Calculated properties

Compound & Symmetry & Method & Result & measured \\
\hline
Zn7BeSi4O16 & P2, No. 3 & r²SCAN & magnetic moment 0.00 μB/atom & - \\
Zr2CN & P4/mmm, No. 123 & r²SCAN & phonon-limited resistivity at 300 K along the best direction in r2SCAN 12.82 μΩ cm; ratio of the highest to the lowest resistivity by direction in r2SCAN 1.19; phonon-limited resistivity at 77 K by Ziman's formula in r2SCAN 1.02 μΩ cm; rise of the phonon-limited resistivity with temperature at 300 K 0.47 % per K; Drude lifetime of the electrons at 300 K in r2SCAN 8.9 fs; plasma energy in r2SCAN 6.18 eV & - \\
KAsH2 & Imm2, No. 44 & at 0 K, r²SCAN & largest clamped Pockels coefficient r 2.86 pm/V; largest clamped n³r 16.5 pm/V; clamped n³r over the permittivity along the field in the best direction 2.77 pm/V & - \\
Rb3UTaO7 & Cmcm, No. 63 & r²SCAN & formation energy -2.84 eV/atom & - \\
Ga3SbP2 & Cc & HSE06 & theoretical band gap 1.66 eV & Ga3SbP2 (alloy, F-43m): band gap = 1.65 eV (film) \\
Mo3Te3I & R-3, No. 148 & r²SCAN+D4 & density 7.13 g/cm³; energy above competing phases -9 meV/atom; states at Fermi level 0.41 per eV per atom & - \\
GaAl & I4/mmm, No. 139 & r²SCAN & volume 17.1 Å³/atom & - \\
WOCl2 & C2/m, No. 12 & r²SCAN+rVV10, from the optical spectrum & plasma energy of the free electrons 3.63 eV & - \\